Computed values

Calculations on 1T-PtS<sub>2</sub> (P-3m1, No. 164) with rev-vdW-DF2 (remark: without LO-TO splitting) yield a top optical phonon of 326 cm-1. In the lab, PtS2 (P-3m1) shows a highest zone-centre phonon of 343 cm⁻¹ (film, Raman).
Calculations on delta-WN (+2.4% axial strain in the [1-100] direction) with LDA (remark: without LO-TO splitting) yield a top optical phonon of 490 cm-1.
With LDA, we obtain for AsB<sub>3</sub>O<sub>6</sub> (C2, No. 5) (remark: without LO-TO splitting) a top optical phonon of 1499 cm-1.
With GFN1-xTB (tight binding), we obtain for BN (Fmm2) (-2.4% uniaxial strain along [100]) (remark: without LO-TO splitting) a top optical phonon of 1320 cm-1. Measurements on unstrained BN (hexagonal, AA' stacking, P63/mmc) find a highest zone-centre phonon of 1366 cm⁻¹ (Raman spectroscopy).
With MACE-MPA-0 (machine-learned potential), we obtain for Sr2RuSnO6 (P4/mmm) (remark: without LO-TO splitting) a top optical phonon of 741 cm-1.
Calculations on CdHg6Se3Te4 (R3m) with PET-OMat-S (machine-learned potential) (remark: without LO-TO splitting) yield a top optical phonon of 157 cm-1.
Calculations on NbMo (Cmmm, No. 65) (biaxially strained by -3% in the (001) plane, cell otherwise fixed) with LDA (remark: doubtful: differences from other cells or methods may come from unequal k-meshes, smearings or other settings; without LO-TO splitting) yield a top optical phonon of 286 cm-1.
With r2SCAN, we obtain for In (P63/mmc) (remark: without LO-TO splitting) a top optical phonon of 112 cm-1.
With MACE-MPA-0 (machine-learned potential), we obtain for Ba<sub>2</sub>HgZnO<sub>4</sub> (P4/mmm, No. 123) (-2% isotropic strain within the (001) plane) (remark: without LO-TO splitting) a top optical phonon of 589 cm-1.
With PBE, we obtain for KScO<sub>2</sub> (R-3m, No. 166) (biaxially strained by +1.6% in the (0001) plane, cell otherwise fixed) (remark: without LO-TO splitting) a top optical phonon of 490 cm-1.
With PET-OMat-S (machine-learned potential), we obtain for In<sub>4</sub>BAlAs<sub>5</sub>P (Cm, No. 8) (remark: without LO-TO splitting) a top optical phonon of 512 cm-1.
With rev-vdW-DF2, we obtain for WMoSe<sub>4</sub> (P-6m2, No. 187) (+2.25% isotropic strain within the (0001) plane) (remark: without LO-TO splitting) a top optical phonon of 334 cm-1.
With Tersoff (force field), we obtain for wurtzite BeO (P63mc) (remark: without LO-TO splitting) a top optical phonon of 1189 cm-1. As measured, it has a highest zone-centre phonon of 1097 cm⁻¹ (bromellite, Raman).
Calculations on YSi<sub>2</sub>VO<sub>8</sub> (I-4m2, No. 119) with SevenNet-l3i5 (machine-learned potential) (remark: without LO-TO splitting) yield a top optical phonon of 1023 cm-1.
With MACE-MPA-0 (machine-learned potential), we obtain for NaSrSn<sub>2</sub>O<sub>6</sub> (Cmmm, No. 65) (remark: without LO-TO splitting) a top optical phonon of 615 cm-1.
With LDA, we obtain for rutile TiO2 (P42/mnm) (remark: without LO-TO splitting) a top optical phonon of 816 cm-1. When TiO2 (P42/mnm) is measured, the highest zone-centre phonon is 826 cm⁻¹ (rutile, B2g, highest Raman-active mode).
Calculations on alpha-GeTe (R3m) (+2% biaxial strain in the (0001) plane) with PET-OMat-S (machine-learned potential) (remark: without LO-TO splitting) yield a top optical phonon of 138 cm-1. As measured, unstrained GeTe (rhombohedral, R3m) has a highest zone-centre phonon of 140 cm⁻¹ (A1 mode, Raman).
Calculations on Pb<sub>3</sub>CdSnS<sub>5</sub> (I4mm, No. 107) with PET-OMAD-S (machine-learned potential) (remark: without LO-TO splitting) yield a top optical phonon of 262 cm-1.
Calculations on B2 GdCd with PBEsol (remark: without LO-TO splitting) yield a top optical phonon of 112 cm-1.
With LDA, we obtain for a sheet of PbSe (under an in-plane biaxial strain of +1%) (remark: without LO-TO splitting) a top optical phonon of 180 cm-1.
Calculations on 2H-CuInO2 (P63/mmc) (-1% biaxial strain in the (0001) plane) with PET-OMAD-S (machine-learned potential) (remark: without LO-TO splitting) yield a top optical phonon of 707 cm-1. Measurements on unstrained CuInO2 (3-layer polytype, R-3m) find a highest zone-centre phonon of 678 cm⁻¹ (powder, Raman).
Calculations on cubic perovskite CaMoO<sub>3</sub> (Pm-3m, No. 221) with PBE (remark: without LO-TO splitting) yield a top optical phonon of 651 cm-1.
With Tersoff (force field), we obtain for GeSi<sub>3</sub> (P3m1, No. 156) (-0.8% axial strain in the [0001] direction) (remark: without LO-TO splitting) a top optical phonon of 520 cm-1. In the lab, Si0.75Ge0.25 (diamond-type random alloy, Fd-3m) shows a highest zone-centre phonon of 502 cm⁻¹ (film, 300 K, Raman scattering).
Calculations on Li2BiNbO6 (R3) with CHGNet 0.3.0 (machine-learned potential) (remark: without LO-TO splitting) yield a top optical phonon of 733 cm-1.